{"compound": "BaSi2", "space_group": "P6/mmm", "method": "MACE-MPA-0 (machine-learned potential)", "volume per atom [Å^3/atom]": 26, "measured": "volume 26.87 Å³/atom (diffraction)"}
{"compound": "tetragonal Ti4Ru", "space_group": "I4/m", "method": "PET-MAD-S 1.6 (machine-learned potential)", "volume per atom [Å^3/atom]": 16}
{"compound": "rhombohedral RbCrF6", "space_group": "R-3", "method": "r2SCAN+rVV10", "volume per atom [Å^3/atom]": 14}
{"compound": "orthorhombic NbWRuC3", "space_group": "Amm2", "method": "DFT-PBEsol", "volume per atom [Å^3/atom]": 10}